First-principles data

At the LAK level, LuOBr (P4/nmm) (on the lattice of LaOBr) shows a computed band-gap energy of 3.88 eV.

At the DFT-r2SCAN level, tetragonal MgYZn$_2$Al (I-4m2) shows an electronic DOS in a window of about ±0.2 eV centered on the Fermi energy of 0.396 states/eV per atom.

According to DFT-r2SCAN, triclinic ordered Al$_{0.25}$In$_{0.75}$P$_{0.5}$As$_{0.25}$Sb$_{0.25}$ (P1) has a V/N of 27.0 Å3/atom.

At the DFT-r2SCAN level, FrBiN2 (Fd-3m) (remark: without LO-TO splitting) shows an ω$_{max}$(Γ) of 779 cm^-1.

According to r2SCAN+rVV10, tetragonal NiCoS$_2$ (P-4m2) (remark: not the ground state) has a V/N of 16.1 Å3/atom.

According to DFT-HSE06, tetragonal Sr$_2$ZnTe$_2$F$_2$ (P-4m2) (remark: without LO-TO splitting) has an ω$_{max}$(Γ) of 275 cm^-1.

At the SevenNet-0 (machine-learned potential) level, Ba2SiF8 (C2/m) (remark: without LO-TO splitting) shows an ω$_{max}$(Γ) of 762 cm^-1.

According to DFT-PBEsol, hexagonal YScNi$_4$Ga$_2$ (P-6m2) has a min. optical phonon freq. at Γ (imag. as negative) of 87.63 cm^-1, a basal-plane resistivity due to electron-phonon scattering at 300 K of 15.71 micro-ohm cm, a phonon-limited resistivity along the c axis at 300 K of 36.97 micro-ohm cm, an e-ph coupling constant of 0.338 and an electronic mean free path at T = 300 K of 6.138 nm.

At the DFT (LDA) level, Zn2SeTe (P3m1) shows a heat of formation of -0.49 eV/atom.

According to DFT-HSE06, orthorhombic HfSiC$_2$ (Pmc2$_1$) (biaxially strained by -2.4% in the (001) plane) has a cell length a of 3.259 Å, a length of lattice vector b of 6.014 Å, a unit-cell parameter c of 5.047 Å, a mass per unit volume of 7.743 g/cm^3, a mean nearest-neighbour (NN) spacing of 1.927 Å and a shortest center-to-vertex distance in the C coordination polyhedron of 1.843 Å.

As measured, unstrained CuInS2 (I-42d) has a volume of 21.22 Å³/atom (diffraction). According to vdW-DF-cx, roquesite (CuInS$_2$) (biaxially strained by -3% in the (001) plane) has a V/N of 20.9 Å3/atom.

According to r2SCAN+rVV10, tetragonal ordered Ta$_{0.5}$Nb$_{0.5}$Co$_2$Al$_3$ (I4/mmm) (lattice parameters set to TaNbRh$_4$Al$_6$ values) has a magnetization M of 0.20 μB/atom.

At the DFT-PBEsol level, monoclinic Zr$_2$Co$_2$FeNi (C2/m) shows a heat of formation of -0.37 eV/atom.

According to OFR2, rhombohedral AlGeSi$_6$ (R3) (remark: doubtful: it includes the strain energy of another functional's geometry) has a heat of formation of 0.19 eV/atom.

As measured, TeO3 (R-3c) has a = 4.901, c = 13.03 Å (powder X-ray diffraction) and a density of 5.07 g/cm³. At the DFT-r2SCAN level, rhombohedral TeO$_3$ (R-3c) shows a cell length a of 4.937 Å, a unit-cell parameter c of 13.06 Å, a mass per unit volume of 6.348 g/cm^3, a mean nearest-neighbour (NN) spacing of 1.914 Å, a shortest center-to-vertex distance in the Te coordination polyhedron of 1.914 Å and a maximum first-shell Te–neighbour separation r$_{max}$ of 1.914 Å.

At the DFT-r2SCAN level, Hf4InC2Se (P-6m2) shows a V/N of 16.7 Å3/atom.

According to r2SCAN+D3(BJ), monoclinic GeTe$_2$ (P2$_1$/c) (at 6 gigapascals) has an electronic DOS in a window of about ±0.4 eV centered on the Fermi energy of 0.234 states/eV per atom.

At the r2SCAN+D4 level, orthorhombic B$_5$N$_2$P$_2$As (Imm2) (remark: doubtful) shows a static dielectric constant κ of 11.8.

According to r2SCAN+SOC, tetragonal TaTi$_2$Mo$_5$ (I4/mmm) has a V/N of 15.9 Å3/atom.

According to rVV10, rhombohedral CdIn$_2$SiO$_6$ (R3) (remark: doubtful) has a directionally averaged hole effective mass (harmonic mean) of 1.580 mₑ.

At the DFT-r2SCAN level, Sr2Y3ScO8 (Pmn21) shows a mass per unit volume of 5.204 g/cm^3, a mean nearest-neighbour (NN) spacing of 2.257 Å, a cell length a of 3.357 Å, a length of lattice vector b of 9.905 Å, a unit-cell parameter c of 11.80 Å and an average nearest-neighbor distance around Y (CN = 6) of 2.282 Å.

At the HSE06+D3(BJ) level, monoclinic CSe$_2$ (C2/c) shows a min. optical phonon freq. at Γ (imag. as negative) of 42.53 cm^-1.

At the DFT-r2SCAN level, orthorhombic TaAu$_3$ (Pmmn) shows an electronic DOS in a window of about ±0.2 eV centered on the Fermi energy of 0.306 states/eV per atom.

At the HISS level, CuHg2GaSe4 (I-4) shows a computed band-gap energy of 0.94 eV.

At the DFT-PBEsol level, tetragonal Cu$_2$ZnGeTe$_4$ (I-42m) (-4.5% [110] uniaxial strain) shows an energy difference ΔE with respect to the unstrained lattice of 11.64 meV atom⁻¹ and a uniaxial tensile stress (negative in compression) of -3.178 GPa.

According to DFT-HSE06, Heusler TiFe$_2$Sn (Fm-3m) has a heat of formation of 0.15 eV/atom.

According to DFT-HSE06, Li3PSSe3 (Cm) has a min. optical phonon freq. at Γ (imag. as negative) of 65.21 cm^-1.

Experimentally, BN (hexagonal (layered), P63/mmc) has a smallest direct gap of 6.42 eV (film, 300 K, photocurrent excitation spectroscopy). According to TASK, BN (P-6m2) (at 1.5 GPa) has a computed min. direct gap of 5.998 eV.

At the DFT-PBEsol level, trigonal Cs$_2$AgRhCl$_6$ (P-3m1) (biaxially strained by +2% in the (10-10) plane) shows a static dielectric constant κ of 6.8.

According to optB88-vdW, Zr2GaSb3 (P-4m2) has a V/N of 23.0 Å3/atom.

According to SevenNet-l3i5+D3(BJ) (machine-learned potential), chalcopyrite LiGaSe$_2$ has a heat of formation of -0.91 eV/atom.

According to DFT-r2SCAN, orthorhombic Zr$_2$TiPt$_3$GeSi$_2$ (Imm2) has a min. optical phonon freq. at Γ (imag. as negative) of 95.47 cm^-1, an average ε$_∞$ of 15.80 and a static refractive index n(0) averaged over directions of 3.975.